1. tetragonal Mg2SiTe4 [I-42m, No. 121]: DFT (PBEsol) volume 33.5 Å³ per atom
2. cubic RuY [Pm-3m, No. 221]: HSE06 hybrid DFT volume 19.4 Å³ per atom
3. trigonal Cu3LiSSe [P3m1, No. 156]: r²SCAN+SOC volume 20.5 Å³ per atom
4. tetragonal Ge5SSe3Te [I4mm, No. 107]: HSE06 hybrid DFT volume 23.3 Å³ per atom
5. trigonal ZrSrTeO6 [P312, No. 149]: DFT (PBEsol) volume 14.8 Å³ per atom
6. orthorhombic PtTa [Pmma, No. 51], +2% [001] uniaxial strain: r²SCAN+SOC volume 16.3 Å³ per atom
7. orthorhombic SnPtSe [Pca21, No. 29]: rev-vdW-DF2 volume 21.8 Å³ per atom
8. monoclinic InPt5 [P2/m, No. 10]: PET-OMat-S (machine-learned potential) volume 16.3 Å³ per atom
9. Sc6Al2CO [Fm-3m]: HSEsol volume 17.0 Å³ per atom
10. trigonal Al2Pt2LaIn [P-3m1, No. 164]: r²SCAN+SOC volume 20.2 Å³ per atom
11. NaAcSbH [P-6m2]: HSE06 hybrid DFT volume 23.5 Å³ per atom
12. AlB2-type HfB2 [P6/mmm, No. 191], (10-10) biaxial strain, ε = +2.25%: WC volume 10.2 Å³ per atom [experimental value: unstrained HfB2 (P6/mmm): volume = 9.90 Å³/atom (diffraction)]
13. rhombohedral Ga4InNAs4 [R3m, No. 160]: DFT (PBEsol) volume 21.1 Å³ per atom
14. orthorhombic Al2GaAs3 [Immm, No. 71]: r2SCAN meta-GGA volume 18.5 Å³ per atom
15. D019 Co3W [P63/mmc, No. 194], (10-10) biaxial strain, ε = -1.5%: r2SCAN meta-GGA volume 11.1 Å³ per atom [experimental value: unstrained Co3W (P63/mmc): volume = 11.69 Å³/atom (diffraction)]
16. monoclinic PtPdBa2H8 [C2/m, No. 12]: MACE-MPA-0 (machine-learned potential) volume 14.9 Å³ per atom
17. AuSeBr [P-1]: rVV10 volume 28.4 Å³ per atom [experimental value: AuSeBr (Pnma): volume = 25.44 Å³/atom (diffraction)]
18. tetragonal V4WMn [I-4m2, No. 119]: r2SCAN meta-GGA volume 13.9 Å³ per atom
19. tetragonal Mg4CsPAs2 [P4/mmm, No. 123], (100) biaxial strain, ε = +1%: vdW-DF3-opt1 volume 26.0 Å³ per atom
20. monoclinic AuLaSO2 [P21, No. 4], (001) biaxial strain, ε = -1.2%: MACE-MPA-0 (machine-learned potential) (remark: doubtful: this method may have relaxed the cell to another structure than the given one) volume 19.7 Å³ per atom
21. tetragonal Zn4HgSTe4 [I-4, No. 82]: r2SCAN meta-GGA volume 27.6 Å³ per atom
22. trigonal VMoS2Se2 [P3m1, No. 156], P = 3 GPa: rVV10 volume 18.6 Å³ per atom
23. tetragonal SnSi2Ge3 [I-4m2, No. 119], -2% [001] uniaxial strain: PET-OMat-S (machine-learned potential) volume 24.2 Å³ per atom
24. orthorhombic CoMnB [Ima2, No. 46]: DFT (PBEsol) volume 8.6 Å³ per atom